Calculated properties

Crystal & Symmetry & Case & measured & Method & Remark & Result \\
\hline
hcp Lu & - & - & volume = 29.69 Å³/atom (diffraction) & DFT (r2SCAN) & - & volume 29 Å^3/atom \\
Nb$_{2}$HfGeO$_{8}$ & Cm, No. 8 & - & - & DFT-PBE & - & ρ 5.450 g/cm³; mean nearest-neighbour distance 1.936 Å; a 11.14 Å; b lattice parameter 3.920 Å; lattice constant c 8.199 Å; angle between the a and c axes of the conventional cell 106.1 deg \\
SiC & P-6m2 & -2% uniaxial strain along [1-100] & unstrained SiC (4H, P63mc): hole mass = 1 m_e (density-of-states) & GFN1-xTB (tight binding) & doubtful: this method may have relaxed the cell to another structure than the given one & harmonic average of the effective mass of holes over crystal directions 2.151 m₀ \\
cubic BaZrO3 & Pm-3m & +2% biaxial strain in the (110) plane, other dimensions held & - & DFT-PBE & - & strain energy E$_{s}$ 12.84 meV/atom; mean in-plane stress (negative in compression) 6.427 GPa \\
Ru$_{2}$PbSrO$_{6}$ & I-42m, No. 121 & -2% biaxial strain in the (110) plane & - & DFT-PBEsol & - & a 5.502 Å; lattice constant c 7.781 Å; ρ 8.367 g/cm³; mean nearest-neighbour distance 2.062 Å; shortest O–neighbor distance in the first coordination shell 1.943 Å; distance from oxygen to the furthest atom in its first coordination sphere 2.024 Å \\
PbHfO3 & Amm2 & +1.2% biaxial strain in the (100) plane & - & DFT (r2SCAN) & - & distance from oxygen to the furthest atom in its first coordination sphere 2.203 Å; strain perpendicular to the (100) plane -0.773 % \\
InScN$_{2}$ & R-3m, No. 166 & - & - & WC & - & frequency of the lowest Γ-point optical mode (negative values denote imaginary frequencies) 134.0 cm-1 \\
MoW$_{2}$TaSe$_{8}$ & Pmm2, No. 25 & - & - & PBE+D3(BJ) & - & a 3.318 Å; b lattice parameter 12.66 Å; lattice constant c 5.752 Å; ρ 8.775 g/cm³; mean nearest-neighbour distance 2.542 Å; shortest Se–neighbor distance in the first coordination shell 2.536 Å \\
CaCu5-type Ni$_{5}$La & - & - & volume = 14.42 Å³/atom (diffraction) & PET-OMat-S (machine-learned potential) & - & volume 14 Å^3/atom \\
w-AlN & - & on the lattice of WN & unstrained AlN (wurtzite, P63mc): band gap = 6.2 eV (298 K) & hybrid DFT (HSE06) & - & theoretical direct band gap 2.640 eV \\
NbTiC$_{2}$ & P4/mmm, No. 123 & - & - & revTPSS & - & formation energy -0.9 eV per atom \\
NbO2 & C2/m & - & NbO2 (I41/a): density = 5.9 g/cm³ (X-ray) & DFT-PBE & - & ρ 5.023 g/cm³; mean nearest-neighbour distance 1.938 Å; a 13.27 Å; b lattice parameter 3.887 Å; lattice constant c 6.872 Å; angle between the a and c axes of the conventional cell 111.3 deg \\
ZrMgLi$_{2}$O$_{4}$ & I-4m2, No. 119 & +0.8% uniaxial strain along [001] & - & PET-MAD-S 1.6 (machine-learned potential) & without LO-TO splitting & highest Γ-point phonon frequency 541 cm-1 \\
K2RbBiCl6 & Fm-3m & at 4.5 GPa & - & LAK & - & volume 32 Å^3/atom \\
MnLaAs & Amm2, No. 38 & - & - & DFT-PBE & - & highest spin magnetic moment among all atomic sites 3.330 μ_B \\
PbAs & P-6m2, No. 187 & - & - & TPSS & - & volume 25 Å^3/atom \\